First-principles data

compound & symmetry & case & experiment & theory & result \\
\hline
Al$_4$PSbAs$_2$ & I$\bar{4}$ & +2.4% biaxial strain in the (001) plane & - & GW (G0W0@PBE) & computed band gap E$_g$ 1.54 eV \\
BaMg$_{14}$Ga intermetallic & Amm2 & - & - & DFT (LDA) & volume 23.2 Å³/atom \\
wurtzite InP & P63mc & - & InP (F-43m): volume = 25.03 Å³/atom (diffraction) & DFT (PBEsol) & volume 25.4 Å³/atom \\
NbWC (niobium tungsten carbide) & P3m1 & - & - & PET-OMAD-S (machine-learned potential) & incompressibility 250 GPa \\
Al$_2$TeSe & R3m & +2.25% shear strain between [11-20] and [0001] & - & DFT (LDA) & computed band gap E$_g$ 0.80 eV \\
CrPCl & - & 2D sheet & - & HSEsol & computed band gap E$_g$ 1.67 eV \\
B2 MnNi & - & on the lattice of MnZn & - & DFT (PBE) & magnetic moment 2.24 μ_B/atom \\
Al$_4$PAs$_3$ & Cc & - & - & GFN1-xTB (tight binding) & G$_{Hill}$ 30.59 GPa; aggregate Young's modulus Y (VRH) 79.86 GPa; highest Γ-point phonon frequency of the simulation cell 402.9 1/cm; configurational energy relative to the ordered Cm structure containing 42% unlike pairs -0.097 meV/atom \\